Calculated properties

Crystal	Space group	System	Theory	Remark	Result	experiment
IrSn2	Fm-3m	-	MS2	-	average DOS within approximately ±0.2 eV of the Fermi level 0.403 states/eV per atom; average band velocity magnitude at E_F 7.944 10⁵ m/s	-
CaCu2P2	I4/mmm	-	r²SCAN	-	average DOS within approximately ±0.2 eV of the Fermi level 0.262 states/eV per atom	-
Na3SbAs2Cl2	Fmm2	-	LDA	-	average DOS within approximately ±0.2 eV of the Fermi level 0.361 states/eV per atom	-
TiVFe2	P4/mmm	+2% biaxial strain in the (001) plane, other dimensions held	PBEsol	-	average DOS within approximately ±0.2 eV of the Fermi level 0.951 states/eV per atom; average band velocity magnitude at E_F 2.503 10⁵ m/s; spin polarization ratio near the Fermi energy 61.28 %; largest local magnetic moment (spin contribution) 0.632 μB; average in-plane stress (tensile positive) 8.992 GPa	-
Nb4TiCN4	R3m	pressure: 7.5 GPa	rev-vdW-DF2	-	average DOS within approximately ±0.2 eV of the Fermi level 0.426 states/eV per atom	-
Ba2RuNbO6	P4/mmm	-	PW91	-	average DOS within approximately ±0.2 eV of the Fermi level 0.250 states/eV per atom; largest local magnetic moment (spin contribution) 0.932 μB	-
NiFe	R-3m	-	PW91	-	average DOS within approximately ±0.2 eV of the Fermi level 0.906 states/eV per atom; average band velocity magnitude at E_F 3.452 10⁵ m/s; spin polarization ratio near the Fermi energy -64.24 %; largest local magnetic moment (spin contribution) 2.587 μB	NiFe (alloy, Fm-3m): ordered moment 2.6 μB (for Fe, neutron diffuse scattering)
NbMoS4	P-6m2	-	GFN1-xTB (tight binding)	doubtful: it relaxed to a cell whose proportions differ from the given one's by over 8%	average DOS within approximately ±0.2 eV of the Fermi level 0.750 states/eV per atom	-
SnPb2CGe2	I-4m2	-	LAK	-	average DOS within approximately ±0.2 eV of the Fermi level 0.255 states/eV per atom	-
simple cubic Ge	-	-	PBE	doubtful	average DOS within approximately ±0.2 eV of the Fermi level 0.492 states/eV per atom; average band velocity magnitude at E_F 13.88 10⁵ m/s	-
WSe3	P4/nmm	-	PBE	doubtful	average DOS within approximately ±0.2 eV of the Fermi level 0.305 states/eV per atom	-
NbMo	Cmmm	(100) plane strained biaxially by +1.5%	PBE	-	average DOS within approximately ±0.2 eV of the Fermi level 0.682 states/eV per atom; average band velocity magnitude at E_F 7.046 10⁵ m/s; strain energy E_s 9.441 meV/atom; average in-plane stress (tensile positive) 5.652 GPa	-
Ti2WPtSi4	Pm	pressure: 4 GPa	LDA	-	average DOS within approximately ±0.2 eV of the Fermi level 0.436 states/eV per atom	-
Ti2TaVSi4	Pmmm	ε_[010] = -1.5%, uniaxial	PBEsol	-	average DOS within approximately ±0.2 eV of the Fermi level 0.560 states/eV per atom; strain energy E_s 1.664 meV/atom; stress along the uniaxial loading direction (positive for tension) -2.519 GPa	-
NiB	P63/mmc	constrained to the RhB lattice	PBEsol	-	average DOS within approximately ±0.2 eV of the Fermi level 0.643 states/eV per atom; average band velocity magnitude at E_F 3.871 10⁵ m/s; largest local magnetic moment (spin contribution) 0.000 μB	-
α-Ti	P63/mmc	(0001) biaxial strain, ε_∥ = -2.4%, ε_⊥ = 0	r²SCAN	-	average DOS within approximately ±0.2 eV of the Fermi level 0.864 states/eV per atom; average band velocity magnitude at E_F 3.197 10⁵ m/s; strain energy E_s 18.13 meV/atom; average in-plane stress (tensile positive) -7.367 GPa	-